In experiments on unstrained Si3N4 (P31c), the optical gap is 5.6 eV (powder, diffuse reflectance edge). GFN1-xTB (tight binding) predicts that α-Si$_{3}$N$_{4}$ (strained +5.4% in shear between [0001] and [1$\bar{1}$00]) has a calculated smallest direct gap of 4.675 eV.